| formula | symmetry | system | method | result | expt. |
|---|---|---|---|---|---|
| LuFeAl2O6 | P4/mmm, no. 123 | at p = 2.5 GPa | PBE | cell parameter a 5.155 Å; unit cell dimension c 3.657 Å; volumetric mass density 6.505 g/cm3; mean distance to the closest neighbouring atom 1.974 Å; mean bond length between the Fe site and its 12 nearest neighbours 2.592 Å | - |
| PdNi3 | P4/mmm, no. 123 | -2.4% uniaxial strain parallel to [110] | PBE | cell parameter a 2.595 Å; unit cell dimension c 14.31 Å; volumetric mass density 9.735 g/cm3; mean distance to the closest neighbouring atom 2.506 Å; d_min(Ni–first shell) 2.451 Å; largest Ni–ligand distance in the first coordination shell 2.675 Å | - |
| La2ZnTi3O10 | I-4m2, no. 119 | +1% (001) biaxial strain | PBE | cell parameter a 3.879 Å; unit cell dimension c 27.01 Å; volumetric mass density 5.285 g/cm3; mean distance to the closest neighbouring atom 1.995 Å; d_min(La–first shell) 2.506 Å; largest La–ligand distance in the first coordination shell 2.923 Å | - |
| Tm2VCo5B2 | P4/mbm, no. 127 | - | PBE | cell parameter a 8.868 Å; unit cell dimension c 3.062 Å | - |
| tetragonal silicon(IV) sulfide | I-42d, no. 122 | - | PBEsol | cell parameter a 5.502 Å; unit cell dimension c 8.605 Å; volumetric mass density 2.351 g/cm3; mean distance to the closest neighbouring atom 2.141 Å; d_min(Si–first shell) 2.141 Å; largest Si–ligand distance in the first coordination shell 2.141 Å | a = 5.42, c = 8.718 Å (diffraction); SiS2 (Ibam): density 2.02 g/cm³ (298 K) |
| NaAgNi2O3 | P2_12_12_1, no. 19 | - | PBE+U | cell parameter a 6.100 Å; unit cell dimension b 6.224 Å; unit cell dimension c 9.860 Å | - |
| KAg2PS4 | I-42m, no. 121 | at p = 4 GPa | PBEsol | cell parameter a 6.490 Å; unit cell dimension c 7.626 Å; volumetric mass density 4.281 g/cm3; mean distance to the closest neighbouring atom 2.285 Å; d_min(Ag–first shell) 2.498 Å; largest Ag–ligand distance in the first coordination shell 2.498 Å | KAg2PS4 (I-42m) at ambient pressure: a = 6.598, c = 8.155 Å (single crystal, 293 K, single-crystal X-ray diffraction) |
| ordered In0.5Ga0.5N | Pmn2_1, no. 31 | +1% (001) biaxial strain | PBE | cell parameter a 3.421 Å; unit cell dimension b 6.005 Å; unit cell dimension c 5.445 Å; volumetric mass density 6.312 g/cm3; mean distance to the closest neighbouring atom 2.022 Å; d_min(Ga–first shell) 1.961 Å | - |
| NaLiV4O8 | P-1 | - | PBE+U | cell parameter a 6.083 Å; unit cell dimension b 6.089 Å; unit cell dimension c 10.48 Å | - |
| Fe9PtNi2 | P4/mmm | at 15 GPa | PBEsol | cell parameter a 3.813 Å; unit cell dimension c 8.929 Å; volumetric mass density 10.43 g/cm3; mean distance to the closest neighbouring atom 2.393 Å; d_min(Fe–first shell) 2.357 Å; largest Fe–ligand distance in the first coordination shell 3.036 Å | - |
| Sc2PBr | P4/mmm, no. 123 | at p = 8 GPa | PBEsol | cell parameter a 4.594 Å; unit cell dimension c 3.166 Å; volumetric mass density 4.990 g/cm3; mean distance to the closest neighbouring atom 2.790 Å; d_min(Sc–first shell) 2.790 Å; largest Sc–ligand distance in the first coordination shell 2.790 Å | - |
| MoReS3Se | - | ultrathin sheet, uniaxial strain of +1.5% parallel to the shortest primitive vector | PBEsol | cell parameter a 3.156 Å; unit cell dimension b 5.518 Å; mean distance to the closest neighbouring atom 2.399 Å; vertical distance between the top and bottom atoms 3.288 Å; d_min(Se–first shell) 2.534 Å; largest Se–ligand distance in the first coordination shell 2.562 Å | - |